Computed values

[DFT-HSE06] Ca₃SnF₂ [No. 63], -0.8% (001) biaxial strain: calculated smallest direct gap = 1.449 eV
[GW (G0W0 from r2SCAN)] BeCd₃S₂Se₂ [No. 160], +1% (101̄0) biaxial strain: calculated smallest direct gap = 1.817 eV
[BEEF-vdW] Pb3Se4 [C2/m] (remark: doubtful: it includes the strain energy of another functional's geometry): formation energy = -0.3 eV per atom
[DFT (LDA)] LaZnPO [R-3m]: mean electron effective mass = 0.23 electron masses
[DFT (LDA)] MgSn₂S₂Se [No. 139]: onset of strong absorption (10 per μm) = 1.454 eV, reflectance at 589 nm = 47.35 %, refractive index at 589 nm = 4.521, extinction coefficient at 589 nm = 1.965, refractive index at 193 nm = 1.488, extinction coefficient at 193 nm = 1.841
[PET-OMAD-S (machine-learned potential)] ZnAl₂Se₃Te [No. 1]: volume = 25 Å³ per atom
[PET-OMAD-S (machine-learned potential)] ZrHfN₂ [No. 59]: shear modulus (Hill average) = 145.3 GPa, Young's modulus (Hill average) = 366.4 GPa, Poisson's ratio (Hill average) = 0.261, longitudinal speed of sound in a polycrystal = 6.486 km/s, transverse speed of sound in a polycrystal = 3.689 km/s, elastic Debye temperature = 539.7 K
[DFT (LDA)] tetrataenite (NiFe), [100] axis strained uniaxially by +1.5%: net magnetic moment = 1.5 μB per atom [measured: unstrained Fe0.5Ni0.5 (alloy, Fm-3m): saturation moment per atom 1.65 μB (magnetisation)]
[AFQMC] NaCaAlH₆ [No. 216]: cohesive energy = 2.629 eV/atom
[vdW-DF2] Lu₆In₂O [No. 225]: volume = 25 Å³ per atom
[DFT-r2SCAN] V₂CuCS₂ [No. 156]: volume = 13 Å³ per atom
[DFT-r2SCAN] RbScTeSe [No. 1]: formation energy = -1.7 eV per atom
[MACE-MPA-0 (machine-learned potential)] Cu₂NiSiO₄ [No. 10], uniaxially strained by +1.6% along [001], zero transverse strain: energy relative to the unstrained cell = 3.373 meV/atom, uniaxial stress, positive in tension = 6.322 GPa
[DFT (LDA)] Nb₂MoCo [No. 123], [001] axis strained uniaxially by +3.6%: density of states within about 0.2 eV of the Fermi level = 1.044 states/eV per atom, mean Fermi velocity = 2.870 10⁵ m/s, largest spin moment on one atom = 0.000 μB
[DFT (LDA)] MnNi₃S₄ [No. 215]: density of states within about 0.2 eV of the Fermi level = 0.493 states/eV per atom
[SCAN] sodium manganese trichloride [No. 148]: largest spin moment on one atom = 4.546 μB